Simulation summary

tetragonal CoHf$_4$Zr [P4/mmm] | SevenNet-l3i5 (machine-learned potential) | volume: 20.1 Å³/atom
Au7Co [Fm-3m] | LDA (VWN) (remark: not the ground state) | electronic density of states near the Fermi level (within about 0.2 eV): 1.170 states/eV per atom | DOS spin polarization near E$_F$: -69.60 % | maximum local spin moment: 1.746 μB
wurtzite silicon carbide, wurtzite input cell | MACE-MPA-0 (machine-learned potential) | volume: 10.6 Å³/atom [experiment: volume = 10.34 Å³/atom (diffraction)]
trigonal ZrSn$_2$S$_4$Te$_2$ [P$\bar{3}$m1], at 2 gigapascals | HSEsol | electronic density of states near the Fermi level (within about 0.2 eV): 0.190 states/eV per atom
Ti2W5 [C2/m], +1.6% uniaxial strain along [010] | EAM (force field) | volume: 16.4 Å³/atom
monoclinic Ga$_3$AlS$_4$Br$_4$ [Cm] | evGW@r2SCAN | computed lowest direct bandgap: 5.079 eV
MnPtSi2 [P21], spins ferromagnetic | BEEF-vdW | electronic density of states near the Fermi level (within about 0.2 eV): 0.281 states/eV per atom | DOS spin polarization near E$_F$: -24.84 % | maximum local spin moment: 1.195 μB
C4H15B11Br6Si [P-1] | r2SCAN+D3(BJ) (remark: doubtful: the cell isn't fully relaxed) | electron effective mass: 1.03 m0
hexagonal InRhU [P$\bar{6}$2m], (0001) biaxial strain, ε = +1% | MACE-MPA-0 (machine-learned potential) | strain energy: 0.967 meV/atom | average in-plane stress (tensile positive): 0.717 GPa
monoclinic GaIn$_3$TeS$_3$ [Pm] | DFT-PBEsol | lowest zone-centre optic mode frequency (negative when imaginary): 38.44 cm-1
Ni3P2 [P-4m2] | PET-OMat-S (machine-learned potential) | volume: 12.2 Å³/atom
hexagonal GaInCu$_2$O$_4$ [P$\bar{6}$m2] | DFT-PBEsol | volume: 12.3 Å³/atom